First-principles data

| crystal | symmetry | case | method | remark | result | expt. |
|---|---|---|---|---|---|---|
| Al2AsInP2 | I-4m2, no. 119 | - | GGA-PBE | - | computed smallest direct gap 1.766 eV | - |
| L12 Au3Pd | Pm-3m, no. 221 | - | GGA-PBEsol | doubtful | density of states within about 0.2 eV of the Fermi level 0.349 states/eV per atom | - |
| LaNi2Si2 | I4/mmm, no. 139 | - | MACE-MPA-0 (machine-learned potential) | - | volume 17 Å³ per atom | - |
| HfPtSi | F-43m, no. 216 | - | vdW-DF-C09 | - | elastic constant C44 87.31 GPa; Poisson's ratio (Hill average) 0.328; longitudinal speed of sound in a polycrystal 4.816 km/s; transverse speed of sound in a polycrystal 2.439 km/s; elastic Debye temperature 307.6 K | - |
| ordered Ta0.5Nb0.5Ru | P4/mmm, no. 123 | - | GGA-PBEsol | - | lowest optical phonon at the zone centre (negative if imaginary) 110.0 cm⁻¹ | - |
| Hf2Ni | I4/mcm, no. 140 | - | GGA-PBEsol | - | resistivity times mean free path, ρλ (along c) 19.49 10⁻¹⁶ Ω m² | - |
| In2AlP3 | I-4m2 | - | r²SCAN | - | mean electron mass 0.14 electron masses | - |
| CMoNTa | P3m1, no. 156 | - | RPBE | - | computed band gap 0.0 eV | - |
| MoSiC2 | P-4m2 | - | PET-OMAD-S (machine-learned potential) | without LO-TO splitting | top optical phonon 791 cm⁻¹ | - |
| Hf2Li | I4/mmm, no. 139 | - | GGA-PBE | - | volume 21 Å³ per atom | - |
| C2HfSi | R3m, no. 160 | +1% biaxial strain in the (0001) plane, other dimensions held | LDA | - | energy relative to the unstrained cell 3.124 meV/atom; mean in-plane stress, positive in tension 3.917 GPa | - |
| NaCl-type SSr | - | - | HSE06@PBE | - | computed band gap 3.5 eV | band gap = 4.1 eV |
| AsKZn | P63/mmc, no. 194 | - | LDA | - | volume 24 Å³ per atom | volume = 26.43 Å³/atom (diffraction) |
| CaMg2Sb2 | C2/m, no. 12 | - | LDA | - | volume 27 Å³ per atom | CaMg2Sb2 (P-3m1): volume = 28.51 Å³/atom (diffraction) |
| Ag3B2La | P6/mmm, no. 191 | - | GGA-PBEsol | - | volume 16 Å³ per atom | - |
| C | Fd-3m, no. 227 | +1.6% uniaxial strain along [001], other dimensions held | GGA-PBEsol | - | mean electron mass 0.39 electron masses | unstrained C (diamond, Fd-3m): electron mass = 0.386 m_e (single crystal, conductivity, time-resolved cyclotron resonance) |